First-principles data

ZrTi2N3 (space group Immm), (010) surface, 8.8 Å film by DFT-PBEsol => density of states at the Fermi level 0.477 states/eV per atom
rhombohedral LuAl3O6 (space group R3, no. 146), neutral Al vacancy defect (site 2 of 3), 40-atom cell by DFT-PBEsol => net spin moment of the cell 3.001 μB, largest spin moment on one atom 0.354 μB
θ-tantalum(III) nitride (space group P-6m2, no. 187), (11-20) facet, 8.8 Å film by DFT-r2SCAN => density of states within about 0.2 eV of the Fermi level 0.474 states/eV per atom
elpasolite Cs2KScCl6 (space group Fm-3m), (110) surface, 7.8 Å film by DFT (LDA) => electron affinity 2.7 eV
Se (space group Pm-3m) by SevenNet-l3i5 (machine-learned potential) => bulk modulus 77 GPa; vs measured: Se (P3121): bulk modulus 9 GPa
monoclinic NaO3Cl (space group P2_1/m, no. 11), (001) facet, 6.2 Å film by vdW-DF-C09 => theoretical smallest direct gap 4.977 eV
monoclinic Fe3Ni2 (space group C2/m, no. 12) by DFT-PBEsol => shortest distance between two atoms 2.397 Å
monoclinic Sn3SSe5 (space group Cm, no. 8), 2D form, 1 layer by DFT (LDA) (remark: doubtful) => ionization energy 6.2 eV
MoSSe (space group P-3m1), sheet, 3 layers by revPBE (remark: doubtful) => electron affinity 3.7 eV
orthorhombic HAlSe2 (space group Pnma, no. 62), neutral H vacancy defect, 32-atom cell, from the pure elements by DFT-PBEsol => formation energy 0.9 eV
trigonal Si3C (space group P3m1, no. 156), neutral O interstitial defect, 36-atom cell by PBEsol+D3(BJ) => density of states within about 0.4 eV of the Fermi level 0.209 states/eV per atom
hexagonal germanium(II) telluride (space group P6_3/mmc, no. 194), (10-10) facet, 14.7 Å film by DFT-PBE => work function 4.2 eV; vs measured: GeTe (R3m): work function 4.8 eV (2e+20 carriers per cm³, p-type, from Al-Al2O3-GeTe junction, tunnelling)
corundum-type diindium trioxide, (0001) facet, 12.1 Å film by revPBE+D3(BJ) (remark: doubtful: it includes the strain energy of another functional's geometry) => surface energy 1.5 J/m2
rhombohedral Hf3S5Se (space group R3, no. 146), 2D form, 3 layers by r²SCAN+D3(BJ) => electron affinity 5.1 eV
MoPt, slab model of the (100) surface, about 11 Å thick ({0001} on the underlying hexagonal axes), with Ti for the outermost Mo by DFT (LDA) => theoretical band gap 0.0 eV
Ni3Sn2Sb2 (space group C2/m), (001) surface, 10.2 Å film by vdW-DF-cx => density of states within about 0.2 eV of the Fermi level 0.486 states/eV per atom
orthorhombic TiCoNi2Al2 (space group Amm2, no. 38) by DFT-PBEsol => volume 12 Å³/atom
monoclinic RuCo5 (space group P2/m, no. 10), (001) facet, 6.2 Å film by PET-OMat-S (machine-learned potential) => surface energy 2.2 J/m2
tetragonal Tl2ZnGeSe4 (space group I-42m, no. 121) by DFT-PBEsol => lattice constant a 7.917 Å, lattice constant c 6.392 Å, density 7.152 g/cm³, mean distance to the nearest neighbour 2.603 Å, shortest distance between two atoms 2.389 Å
tetragonal Zn4SnSiO8 (space group I-4, no. 82), neutral native O interstitial, 28-atom cell by HSE06@PBE => theoretical widest gap near the Fermi level 3.095 eV, theoretical gap between filled and empty levels 3.095 eV
InGaO3 (space group R-3), (0001) surface, 18.6 Å film by DFT (LDA) => electron affinity 4.6 eV
monoclinic ordered GaSe0.625S0.375 (space group Cm, no. 8), neutral Se vacancy defect (site 2 of 5), 32-atom cell by PBE0@PBE => theoretical widest gap near the Fermi level 1.456 eV, theoretical gap between filled and empty levels 1.456 eV
Ta2NbSi6, slab model of the (001) surface, about 13 Å thick ({0001} on the underlying hexagonal axes), with W for the outermost Ta by DFT-PBEsol => work function 4.6 eV
Y5In3O12 (space group P1) by DFT-PBEsol => mean electron effective mass 0.41 m_e
Cu2Sb-type MnAlGe (space group P4/nmm) by DFT-PBEsol => density of states within about 0.2 eV of the Fermi level 0.538 states/eV per atom, spin polarisation near the Fermi level -52.11 %, largest spin moment on one atom 1.726 μB; vs measured: ordered moment 1.4 μB (powder, for Mn, neutron diffraction)
rhombohedral NaYAsBr (space group R3m, no. 160), (11-20) facet, 16.5 Å film by r²SCAN+rVV10 => electron affinity 2.6 eV
β-NaFeO2-type lithium selenoindate, (010) facet, 8.4 Å film by PET-OMAD-S (machine-learned potential) => surface energy 0.4 J/m2
orthorhombic ordered Ge0.5Si0.5O2 (space group Pmn2_1, no. 31), (100) facet, 5.5 Å film by DFT (LDA) => theoretical band gap 3.0 eV
rhombohedral ordered Ba0.2Sr0.8 (space group R-3m, no. 166) by DFT-r2SCAN => formation energy 0.0 eV/atom
monoclinic Ta5NbC6 (space group C2/m, no. 12), (100) facet, 14.2 Å film by DFT-PBEsol => density of states within about 0.2 eV of the Fermi level 0.387 states/eV per atom
monoclinic CrNbS4 (space group Cm, no. 8), 2D form, 2 layers by DFT-PBE => net magnetic moment 0.1 μB/atom
monoclinic Pt3S2Se4 (space group C2/m, no. 12), 2D form, 1 layer by r²SCAN+D3(BJ)-ATM => ionization energy 6.2 eV